DFT results

When Ge2Sn4SiC in Amm2 (+0.8% axial strain in the [100] direction) is calculated with r²SCAN+D3(BJ)-ATM, the density of states within about 0.2 eV of the Fermi level is 0.158 states/eV per atom, the energy relative to the unstrained cell is 0.370 meV/atom and the uniaxial stress, positive in tension is 0.642 GPa. We ran WC on ZnTe in P6422 and found that its computed smallest direct gap is 0.285 eV. Experiment gives ZnTe (F-43m) a band gap of 2.39 eV (2 K). We ran evGW0@PBEsol on K2YBiS4 in P2/m (+0.75% axial strain in the [100] direction) and found that its computed band gap is 3.22 eV. We ran PBEsol on Al5As3Sb2 in Imm2 (remark: doubtful: two programs disagree under PBEsol) and found that its volume is 25.2 Å³/atom. When W2V2Ge3Si5 in P4mm is calculated with r2SCAN, the density is 8.400 g/cm³, the mean distance to the nearest neighbour is 2.566 Å, the lattice constant a is 4.545 Å, the lattice constant c is 7.922 Å and the mean distance from the V site to its 10 nearest neighbours is 2.596 Å. When In2HfCl2Br4 in C2/m is calculated with r2SCAN, the hole mass (harmonic mean over directions) is 0.759 m_e. When NaTl2AlF6 in Fm-3m is calculated with r2SCAN, the energy of formation is -2.99 eV/atom. We ran HSE06 on MgSn4Se5 in C2/m and found that its density is 5.657 g/cm³, its mean distance to the nearest neighbour is 2.848 Å, its lattice constant a is 13.96 Å, its lattice constant b is 4.189 Å, its lattice constant c is 10.32 Å and its β of the conventional cell is 119.6 °. When YAgSSe in R-3m is calculated with r2SCAN, the computed band gap is 1.95 eV. We ran HISS on CaSn3PbS5 in Imm2 (remark: doubtful: it includes the strain energy of another functional's geometry) and found that its energy of mixing from CaPb4S5 and CaSn4S5 in the Immm structure is -1.229 meV/atom. When AgGa2Ge5 in Fmmm is calculated with LDA, the density of states within about 0.2 eV of the Fermi level is 0.376 states/eV per atom. When SrAg2Au in R3m is calculated with LDA, the density of states within about 0.2 eV of the Fermi level is 0.333 states/eV per atom and the mean Fermi velocity is 7.793 10⁵ m/s. We ran r2SCAN on InGaBi2 in P3m1 (remark: without LO-TO splitting) and found that its top optical phonon is 178 cm-1. When Ag4SnSb in P4mm is calculated with PBEsol, the elastic constant C33 is 147.1 GPa, the elastic constant C44 is 5.82 GPa, the Drude plasma energy (mean over directions) is 6.003 eV, the Drude plasma energy (in the basal plane) is 6.436 eV, the Drude plasma energy (along c) is 5.025 eV and the resistivity times mean free path, ρλ (mean over directions) is 13.82 10⁻¹⁶ Ω m². We ran HSE06 on Ti2Sn in P63/mmc (at 12 GPa) and found that its lowest optical phonon at the zone centre (negative if imaginary) is 98.38 cm⁻¹. We ran PBEsol on Zr2GaC in R3m (remark: doubtful: the cell's symmetry or starting geometry may have kept it from a lower structure) and found that its phonon-limited resistivity at 300 K is 28.4 μΩ cm. When Au2PdCuIn2 in C2 is calculated with r2SCAN, the lowest optical phonon at the zone centre (negative if imaginary) is 32.45 cm⁻¹. We ran LDA on Cd2AgZn in P4mm and found that its density of states within about 0.2 eV of the Fermi level is 0.234 states/eV per atom and its mean Fermi velocity is 12.08 10⁵ m/s. We ran rev-vdW-DF2 on Ca2Ga2Se5 in P-3m1 (remark: without LO-TO splitting) and found that its top optical phonon is 310 cm-1. When SrLuAgSe3 in C2/m is calculated with r2SCAN, the volume is 25.6 Å³/atom. When Ru2RhPt in P2/m is calculated with PBEsol, the volume is 13.8 Å³/atom. When Cd4SnGeO8 in C2/m ((010) in-plane biaxial strain of +0.5%) is calculated with HSE06, the lattice constant a is 11.29 Å, the lattice constant b is 6.325 Å, the lattice constant c is 6.298 Å, the density is 6.821 g/cm³, the mean distance to the nearest neighbour is 2.024 Å and the shortest distance from Ge to its first shell of neighbours is 1.859 Å. We ran r2SCAN on TiC in P6/mmm and found that its volume is 10.6 Å³/atom. Measurements on TiC (Fm-3m) find a volume of 10.13 Å³/atom (diffraction). When K2SeO4 in I4/mmm is calculated with PBEsol (remark: without LO-TO splitting), the top optical phonon is 699 cm-1. When Sr2Ag4Ga2SnSi in C2 is calculated with MACE-MPA-0 (machine-learned potential), the bulk modulus is 49 GPa. We ran HISS on ZnPd5Al4 in P4/mmm (at the lattice parameters of MgPd5Al4) and found that its density of states within about 0.2 eV of the Fermi level is 0.261 states/eV per atom. When InZnGa6 in P4/mmm is calculated with PET-OMat-S (machine-learned potential) (remark: doubtful: the cell is unstable against strain in DFT), the elastic constant C11 is 46.09 GPa, the elastic constant C12 is 42.50 GPa, the elastic constant C13 is 39.94 GPa, the elastic constant C33 is 36.70 GPa and the elastic constant C44 is -0.14 GPa. We ran PBEsol on ZrSi3C4 in P-4m2 (remark: doubtful) and found that its static permittivity is 15.7. When LaHfAu2Ga2 in P-6m2 is calculated with LDA+SOC, the density of states within about 0.2 eV of the Fermi level is 0.692 states/eV per atom. When Y2PdGa in P4/mmm is calculated with AM05, the density of states within about 0.2 eV of the Fermi level is 0.571 states/eV per atom and the mean Fermi velocity is 4.139 10⁵ m/s. When Y2PtO2 in I4/mmm is calculated with PBEsol, the energy of formation is -2.63 eV/atom. When Ba2IrH5 in I4mm is calculated with r²SCAN+rVV10, the mean electron mass is 1.53 m_e.